DFT results

Formula	Symmetry	Case	measured	Theory	Remark	Calculated band gap [eV]
LaY2Co2B2O3	I4/mmm	-	-	SOGGA	-	0.0
VPd2Au	Cmcm	-	-	HISS	not the ground state	0.0
GaBPAs	R3m	+2.4% biaxial strain in the (0001) plane, other dimensions held	-	DFT (PBEsol)	-	0.7
wolframite NiWO$_{4}$	-	+2% biaxial strain in the (010) plane	unstrained NiWO4 (monoclinic wolframite, P2/c): band gap = 3.0 eV (powder, 300 K, optical absorption)	DFT (PBEsol)	-	0.3
Zr$_{3}$O	R-3c	+2.25% uniaxial strain along [11-20], other dimensions held	-	r2SCAN+SOC	-	0.0
Zr$_{4}$Pd$_{3}$Au	Pm	-	-	r2SCAN meta-GGA	-	0.0
C7H7NO3S	P-1	at 6 GPa	-	HSE06+D3(BJ)	-	2.6
C$_{6}$H$_{5}$N$_{3}$OS	P2$_{1}$	at 2 GPa	-	ωB97X	-	8.2
Ba$_{3}$SrZn$_{3}$Cl$_{14}$	P31m	-	-	r2SCAN meta-GGA	-	4.6
AlHf$_{2}$NbO$_{8}$	I-4m2	-	-	HSE06 hybrid DFT	-	4.2
ZrGeO$_{4}$	I4$_{1}$/a	-0.5% biaxial strain in the (001) plane	-	TM	-	4.1
BaCaMnZn$_{2}$As$_{2}$O$_{2}$	I4mm	-	-	DFT (PBEsol)	-	0.0
Hf4BC3	Pm-3m	-	-	DFT (PBEsol)	-	0.0
KrF$_{3}$	P2$_{1}$/c	-	-	MN15	-	6.6
Ba3GeO	Pm-3m	on the lattice of Ba3SiO	unstrained Ba3GeO (orthorhombic inverse perovskite, Pnma): band gap = 0.58 eV (ceramic, 300 K, diffuse reflectance)	DFT (PBEsol)	-	0.0
SbTl$_{3}$	Pm-3m	-	-	PBEsol+U	-	0.0